Calculated properties

crystal & space group & system & theory & remark & result & experiment \\
\hline
Y$_6$CoCu$_5$ (001) surface & #71 & 21.6 Å slab & r2SCAN+rVV10 & - & DOS within ~0.2 eV of E$_F$ 0.737 states/eV per atom & - \\
Sc$_7$P$_3$ & #186 & niobium incorporated on the scandium sublattice (site 1 of 3), 1 out of 28 & r2SCAN & - & DOS within ~0.4 eV of E$_F$ 0.799 states/eV per atom & - \\
Y$_2$ZnAl (110) surface & #123 & 7.5 Å slab & HSE06 & doubtful: it includes the strain energy of another functional's geometry & surface formation energy 1.2 J/m² & - \\
A15 V$_3$Ni & - & titanium incorporated on the nickel sublattice, 1 out of 8 & vdW-DF-cx & - & DOS within ~0.4 eV of E$_F$ 1.244 states/eV per atom & - \\
YScGa & Pnma & (001) surface, 8.2 Å film & r2SCAN & - & surface formation energy 1.2 J/m² & - \\
Ga2GeSe & I-42d & - & PBEsol & - & single-crystal elastic constant C33 89.72 GPa; single-crystal elastic constant C44 39.88 GPa; maximum zone-centre vibrational frequency of the computational cell 293.1 1/cm; VRH Poisson's ratio 0.273; longitudinal sound speed in the polycrystalline material 4.460 km s⁻¹; polycrystalline transverse sound velocity 2.491 km s⁻¹ & - \\
BaGeOsO6 & P312 & (11-20) surface, 5.2 Å film & vdW-DF & doubtful: it includes the strain energy of another functional's geometry & surface formation energy 0.4 J/m² & - \\
RuRh$_2$Ga$_3$ (101) surface & #123 & 8.5 Å slab & r2SCAN & - & DOS within ~0.2 eV of E$_F$ 0.465 states/eV per atom & - \\
Ba$_2$MgBi$_2$ & #36 & - & LDA & doubtful: it includes the strain energy of another functional's geometry & E$_{form}$ -0.9 eV/atom & - \\
Fe$_6$SiGe$_2$ (10$\bar{1}$0) surface & #189 & 11.2 Å slab & HSEsol & doubtful: it includes the strain energy of another functional's geometry & surface formation energy 1.5 J/m² & - \\
Ba$_4$Bi$_2$O & #107 & - & PBEsol & - & V/N 36 Å³ per atom & - \\
Hg$_2$Zn$_3$S$_4$Se (010) surface & #8 & 7.9 Å slab & HSE06 & - & surface formation energy 0.3 J/m² & - \\
ζ-Cu$_{10}$Sn$_3$ & #176 & gold incorporated on the copper sublattice (site 1 of 4), 1 out of 20 & r2SCAN & - & DOS within ~0.4 eV of E$_F$ 0.217 states/eV per atom & - \\
SrMgSn & Pnma & - & r2SCAN & - & V/N 30 Å³ per atom & volume 29.35 Å³/atom (diffraction) \\
ZrSn$_3$O$_8$ & #121 & - & mBEEF & doubtful: the cell and its end members may not have kept one structure & ΔH$_{mix}$ relative to ZrO$_2$ (P42/nmc) and SnO$_2$ (P42/nmc) -3.820 meV per atom & - \\
LuFe$_4$Cu$_3$O$_{12}$ & #204 & neutral iron vacancy, calculated in a cell of 40 atoms & SOGGA & - & DOS within ~0.4 eV of E$_F$ 0.425 states/eV per atom; spin polarization near the Fermi level -20.86 %; total spin magnetic moment of the cell 18.75 Bohr magnetons; maximum site-projected spin moment 3.145 Bohr magnetons & - \\
V$_5$Al$_3$ (100) surface & #139 & 9.1 Å slab & r2SCAN & - & surface formation energy 2.2 J/m² & - \\
InSb5Te9 & P3m1 & - & PET-OMat-S (machine-learned potential) & doubtful: it includes the strain energy of another functional's geometry & E$_{form}$ -0.1 eV/atom & - \\
CuTiGe & #62 & - & r2SCAN & - & E$_{form}$ -0.5 eV/atom & - \\
Ti$_5$WCo$_4$ & #123 & - & r2SCAN+rVV10 & - & E$_{form}$ -0.2 eV/atom & - \\
BaCo2Ge2 & I4/mmm & Zn substituting for Co, 25% Zn & r2SCAN & - & DOS within ~0.4 eV of E$_F$ 0.584 states/eV per atom; spin polarization near the Fermi level -10.37 %; total spin magnetic moment of the cell 2.82 Bohr magnetons; maximum site-projected spin moment 1.325 Bohr magnetons & - \\
ZnSnF$_6$ & #148 & gallium incorporated on the tin sublattice, 1 out of 4 & vdW-DF2 & - & total spin magnetic moment of the cell 1 Bohr magnetons; maximum site-projected spin moment 0.131 Bohr magnetons & - \\
YAlGe$_2$O$_7$ & #5 & neutral interstitial germanium, pure-element reservoirs, 33-atom supercell & LAK & doubtful: it includes the strain energy of another functional's geometry & E$_{form}$ 4.8 eV & - \\
1T-Li$_2$NiO$_2$ (0001) surface & - & 9.9 Å slab & PBEsol & - & maximum site-projected spin moment 1.512 Bohr magnetons & - \\
Cs$_2$TeCl$_4$Br$_2$ & #139 & neutral chlorine vacancy, pure-element reservoirs, 36-atom supercell & MS-B86bl & doubtful: it includes the strain energy of another functional's geometry & E$_{form}$ 1.6 eV & - \\
Y$_2$ScAu$_2$ (101) surface & #127 & 11.8 Å slab & N12 & doubtful: it includes the strain energy of another functional's geometry & surface formation energy 1.3 J/m² & - \\
TiNbMo$_6$ & #123 & manganese incorporated on the molybdenum sublattice (site 2 of 3), 1 out of 24 & PBEsol & - & substitution energy 0.6 eV & - \\
Mn$_2$Al$_3$Si$_2$ & #8 & - & vdW-DF-cx & - & total magnetic moment per atom 0.0 μB per atom & - \\
K$_2$AuCoO$_4$ & #6 & manganese incorporated on the cobalt sublattice, 1 out of 4 & r2SCAN+rVV10 & - & total spin magnetic moment of the cell 10 Bohr magnetons; maximum site-projected spin moment 3.277 Bohr magnetons & - \\
BaZn$_2$Al & #166 & neutral antisite aluminum on the zinc sublattice, calculated in a cell of 32 atoms & vdW-DF-C09 & - & DOS within ~0.4 eV of E$_F$ 0.621 states/eV per atom & - \\
SrCa$_3$Ge$_2$ & #26 & - & HSEsol+SOC & - & theoretical band gap E$_g$ 0.8 eV & - \\
tetragonal AlGaSe$_4$Sr & P4/nbm & - & r2SCAN & - & electron band mass 0.33 m₀ & - \\